Computed values

With DFT-r2SCAN, we obtain for Ta3NbC4 (Pm-3m, No. 221) a D(E) averaged from about 0.4 eV below to about 0.4 eV above EF of 0.316 states/eV per atom and a formation energy referenced to the Fm-3m phases of TaC and NbC of -1.271 meV per atom.
Calculations on VTaC2 (P4/mmm, No. 123) with rSCAN yield a D(E) averaged from about 0.4 eV below to about 0.4 eV above EF of 0.506 states/eV per atom.
With DFT-PBE, we obtain for a neutral Nb monovacancy (site 1 of 3) in NbSiC2 (P3m1, No. 156) (48-atom cell) a D(E) averaged from about 0.4 eV below to about 0.4 eV above EF of 0.357 states/eV per atom.
With DFT-PBE, we obtain for a neutral Ru vacancy in BiRuO3 (R3c) (30-atom cell) (remark: doubtful) a D(E) averaged from about 0.4 eV below to about 0.4 eV above EF of 0.643 states/eV per atom.
With GFN1-xTB (tight binding), we obtain for a neutral vacancy in simple cubic germanium (Pm-3m, No. 221) (32-atom cell) a D(E) averaged from about 0.4 eV below to about 0.4 eV above EF of 0.521 states/eV per atom.
With DFT-PBE, we obtain for Fe substituting for Ni (site 3 of 3) in PdNi3Si4 (Pm) (1 in 12) a D(E) averaged from about 0.4 eV below to about 0.4 eV above EF of 0.296 states/eV per atom.
With DFT-PBEsol, we obtain for WMoN2 (Pmc2_1, No. 26) a D(E) averaged from about 0.4 eV below to about 0.4 eV above EF of 0.405 states/eV per atom.
Calculations on a neutral W vacancy in WN (P3m1) (36-atom cell) with DFT-r2SCAN yield a D(E) averaged from about 0.4 eV below to about 0.4 eV above EF of 0.538 states/eV per atom.
With DFT-PBEsol, we obtain for Ga substituting for Au (site 1 of 3) in Au5CuSn6 (C2/m) (1 in 15) a D(E) averaged from about 0.4 eV below to about 0.4 eV above EF of 0.378 states/eV per atom.
Calculations on substitutional Al on the Hg site (next to 1 Se and 5 Te) in SnHgSeTe (Pm, No. 6) (under -1.6% of biaxial strain in the (100) plane ({100} on the underlying tetragonal axes), 1 in 8) with rVV10 yield a D(E) averaged from about 0.4 eV below to about 0.4 eV above EF of 0.336 states/eV per atom.
With r2SCAN+rVV10, we obtain for substitutional Pb on the Ba site in barium iron niobate (Ba2FeNbO6) (P4/mmm, No. 123) (1 in 6) (remark: not the ground state) a D(E) averaged from about 0.4 eV below to about 0.4 eV above EF of 0.108 states/eV per atom, a spin polarization ratio near the Fermi energy of -35.86 %, a total magnetization of the cell of 14.28 μ_B and a max. atomic spin moment ms of 3.796 μ_B.
With DFT-PBEsol, we obtain for a neutral Ni vacancy (site 2 of 4) in Ti3CoNi4Si4 (Pm) (24-atom cell) a D(E) averaged from about 0.4 eV below to about 0.4 eV above EF of 0.797 states/eV per atom.
Calculations on a neutral N monovacancy (next to 3 Cu) in CuGa2SiN4 (P-6m2, No. 187) (32-atom cell) with DFT-PBE (remark: doubtful: the cell isn't fully relaxed) yield a D(E) averaged from about 0.4 eV below to about 0.4 eV above EF of 0.297 states/eV per atom.
Calculations on substitutional Sc on the Ca site in 6R-calcium disilicide (R-3m, No. 166) (12.5% Sc) with DFT-PBEsol yield a D(E) averaged from about 0.4 eV below to about 0.4 eV above EF of 0.251 states/eV per atom.
With DFT-r2SCAN, we obtain for InGa2AsSb2 (P3m1, No. 156) a D(E) averaged from about 0.4 eV below to about 0.4 eV above EF of 0.056 states/eV per atom.
Calculations on VZrTiN3 (P3m1) with DFT-PBEsol yield a D(E) averaged from about 0.4 eV below to about 0.4 eV above EF of 0.518 states/eV per atom.
With DFT-PBE, we obtain for a neutral C self-interstitial in W2CSi (P6_3/mmc, No. 194) (32-atom cell) a D(E) averaged from about 0.4 eV below to about 0.4 eV above EF of 0.502 states/eV per atom.
Calculations on SnPb3Si4C5Ge3 (Pm, No. 6) with DFT-r2SCAN yield a D(E) averaged from about 0.4 eV below to about 0.4 eV above EF of 0.191 states/eV per atom and a formation energy referenced to the Pm phases of Sn4Si4C5Ge3 and Pb4Si4C5Ge3 of -13.58 meV per atom.
With DFT-PBEsol, we obtain for TaFe (Pm-3m, No. 221) a D(E) averaged from about 0.4 eV below to about 0.4 eV above EF of 0.826 states/eV per atom, a spin polarization ratio near the Fermi energy of 56.40 %, a polycrystalline shear modulus in the Voigt-Reuss-Hill approximation of 73.69 GPa, a Hill Young's modulus EH of 200.7 GPa, a max. atomic spin moment ms of 1.060 μ_B and an enthalpy of mixing ΔH_mix with respect to pure Im-3m tantalum and Im-3m iron of -188.0 meV per atom. As measured, Ta0.5Fe0.5 (alloy, R-3m) has a Young's modulus of 271 GPa (nanoindentation).
Calculations on Fe substituting for Co (6-fold site) in YCo5 (P6/mmm) (10% Fe) with DFT-r2SCAN yield a D(E) averaged from about 0.4 eV below to about 0.4 eV above EF of 0.926 states/eV per atom, a spin polarization ratio near the Fermi energy of -71.22 %, a total magnetization of the cell of 16.48 μ_B and a max. atomic spin moment ms of 2.755 μ_B.
Calculations on substitutional Ga on the Sn site in TiSnTe4 (P3m1, No. 156) (1 in 4) with PBE+D3(BJ) yield a D(E) averaged from about 0.4 eV below to about 0.4 eV above EF of 0.582 states/eV per atom.
With DFT-PBE, we obtain for HfTaNb4N6 (Pm, No. 6) a D(E) averaged from about 0.4 eV below to about 0.4 eV above EF of 0.288 states/eV per atom.
Calculations on neutral Fe on the Zr site in C15 ZrFe2 (Fd-3m, No. 227) (24-atom cell) with DFT-PBE yield a D(E) averaged from about 0.4 eV below to about 0.4 eV above EF of 0.892 states/eV per atom, a spin polarization ratio near the Fermi energy of -17.44 %, a total magnetization of the cell of 29.3 μ_B and a max. atomic spin moment ms of 2.822 μ_B.
Calculations on WCr3O8 (Cmmm, No. 65) with DFT-PBEsol yield a D(E) averaged from about 0.4 eV below to about 0.4 eV above EF of 0.291 states/eV per atom, a spin polarization ratio near the Fermi energy of 69.01 % and a max. atomic spin moment ms of 2.491 μ_B.
With PBE+D3(BJ), we obtain for substitutional Br on the S site (site 2 of 4) in Mo3ReS4Se4 (Pm, No. 6) (12.5% Br) a D(E) averaged from about 0.4 eV below to about 0.4 eV above EF of 0.188 states/eV per atom.
Calculations on substitutional Pb on the Sn site in Cu3Sn (P6_3/mmc, No. 194) (16.7% Pb) with WC yield a D(E) averaged from about 0.4 eV below to about 0.4 eV above EF of 0.262 states/eV per atom.
Calculations on substitutional Sn on the Si site in orthorhombic TiNiSi (Pnma, No. 62) (1 in 8) with DFT-PBEsol yield a D(E) averaged from about 0.4 eV below to about 0.4 eV above EF of 0.570 states/eV per atom.
Calculations on TiNbCN (P-1, No. 2) with r2SCAN+SOC yield a D(E) averaged from about 0.4 eV below to about 0.4 eV above EF of 0.339 states/eV per atom.
With r2SCAN+D3(BJ), we obtain for substitutional Al on the Sn site in NbSnS4 (P-3m1, No. 164) (1 in 4) a D(E) averaged from about 0.4 eV below to about 0.4 eV above EF of 0.433 states/eV per atom.
With rev-vdW-DF2, we obtain for substitutional Sb on the Sn site in α-tin monoxide (P4/nmm, No. 129) (12.5% Sb) a D(E) averaged from about 0.4 eV below to about 0.4 eV above EF of 0.120 states/eV per atom.
With DFT-r2SCAN, we obtain for a neutral Nb vacancy in TiNb (Cmmm) (32-atom cell) a D(E) averaged from about 0.4 eV below to about 0.4 eV above EF of 1.502 states/eV per atom.
Calculations on Na4Fe3ZnAs4 (Pmm2, No. 25) with DFT-r2SCAN yield a D(E) averaged from about 0.4 eV below to about 0.4 eV above EF of 0.370 states/eV per atom, a spin polarization ratio near the Fermi energy of -36.94 % and a max. atomic spin moment ms of 3.155 μ_B.